With DFT (PBE), we obtain for Al4As3Sb [Cm] a volume of 25 Å³/atom.

In the lab, unstrained Ge2N2O (Cmc21) shows a volume of 13.68 Å³/atom (diffraction). With r2SCAN meta-GGA, we obtain for Ge2N2O [Cmc21, No. 36] (-1% axial strain in the [001] direction) a volume of 14 Å³/atom.

In experiments on Mg3Sb2 (P-3m1), the volume is 26.18 Å³/atom (diffraction). With DFT (PBEsol), we obtain for Mg3Sb2 [Pn-3m, No. 224] a volume of 29 Å³/atom.

With MACE-MPA-0 (machine-learned potential), we obtain for Ni3Sn2Sb2 [Cm, No. 8] a volume of 19 Å³/atom.

With DFT-LDA, we obtain for CeYCo4Si4 [C2/m, No. 12] a volume of 14 Å³/atom.

With DFT-LDA, we obtain for KAlRu2O6 [Imm2, No. 44] (biaxially strained by -1% in the (001) plane) a volume of 10 Å³/atom.

With PET-OMat-S (machine-learned potential), we obtain for FeNiSi2 [Pmn21, No. 31] a volume of 12 Å³/atom.

With rev-vdW-DF2, we obtain for AlB5As6 [Pm] (+1% biaxial strain in the (100) plane) a volume of 16 Å³/atom.